- Ca2Nb2O7 (Cmcm): r2SCANh (remark: without LO-TO splitting) highest zone-center phonon frequency 900 cm⁻¹
- BaAu2GeSe4 (I222): r2SCAN+rVV10 (remark: without LO-TO splitting) highest zone-center phonon frequency 272 cm⁻¹
- triclinic CaGe2O5: DFT (r2SCAN) (remark: without LO-TO splitting) highest zone-center phonon frequency 875 cm⁻¹
- Nd2O2Se (P-3m1): DFT (r2SCAN) (remark: without LO-TO splitting) highest zone-center phonon frequency 426 cm⁻¹
- Sr3Ge2O7 (I4/mmm): r2SCANh (remark: without LO-TO splitting) highest zone-center phonon frequency 694 cm⁻¹
- Mg2Si2As3P (C2): HSEsol (remark: without LO-TO splitting) highest zone-center phonon frequency 474 cm⁻¹
- BaNb2O6 (C2221): r2SCANh (remark: without LO-TO splitting) highest zone-center phonon frequency 921 cm⁻¹
- K2ZnSi2O6 (C2221): DFT (r2SCAN) (remark: without LO-TO splitting) highest zone-center phonon frequency 1040 cm⁻¹
- Zn3BeTe4 (P-43m): r2SCAN0 (remark: without LO-TO splitting) highest zone-center phonon frequency 421 cm⁻¹
- Ca5Te4S (I-4m2): HSEsol (remark: without LO-TO splitting) highest zone-center phonon frequency 316 cm⁻¹
- AgHg2AlS4 (I-42m): hybrid DFT (HSE06) (remark: without LO-TO splitting) highest zone-center phonon frequency 424 cm⁻¹
- Na2CdSiO4 (I-42m): DFT (r2SCAN) (remark: without LO-TO splitting) highest zone-center phonon frequency 879 cm⁻¹
- AgAl3As2Te2 (P-4m2): r2SCANh (remark: without LO-TO splitting) highest zone-center phonon frequency 383 cm⁻¹
- TiV15O24 (P1): PBEsol+U (remark: without LO-TO splitting) highest zone-center phonon frequency 651 cm⁻¹
- AgZn2InTe4 (I-42m): r2SCANh (remark: without LO-TO splitting) highest zone-center phonon frequency 179 cm⁻¹
- orthorhombic Bi2SiO5 (Cmc21): PBE0 (remark: without LO-TO splitting) highest zone-center phonon frequency 1036 cm⁻¹
- MgNiGe2O6 (R3): r2SCAN+U (remark: without LO-TO splitting) highest zone-center phonon frequency 711 cm⁻¹
- cubic perovskite BaSnO3: r2SCAN0 (remark: without LO-TO splitting) highest zone-center phonon frequency 645 cm⁻¹ [measured: highest zone-centre phonon = 723 cm⁻¹ (cubic perovskite, single crystal, LO3 mode, flux-grown, far-IR spectroscopy)]
- HgP (R-3m): r2SCANh (remark: without LO-TO splitting) highest zone-center phonon frequency 537 cm⁻¹
- gamma-Fe2SiO4 (Fd-3m): r2SCAN+U (remark: without LO-TO splitting) highest zone-center phonon frequency 838 cm⁻¹ [measured: Fe2SiO4 (Pnma): highest zone-centre phonon = 947 cm⁻¹ (293 K, polarized Raman spectroscopy)]
- Ga2AlN3 (Imm2): r2SCANh (remark: without LO-TO splitting) highest zone-center phonon frequency 723 cm⁻¹
- MgBe2N2 (P-3m1): r2SCANh (remark: without LO-TO splitting) highest zone-center phonon frequency 822 cm⁻¹
- RaCaF4 (Cmc21): r2SCAN+rVV10 (remark: without LO-TO splitting) highest zone-center phonon frequency 430 cm⁻¹
- Ba8In8O19 (Cm): r2SCANh (remark: without LO-TO splitting) highest zone-center phonon frequency 662 cm⁻¹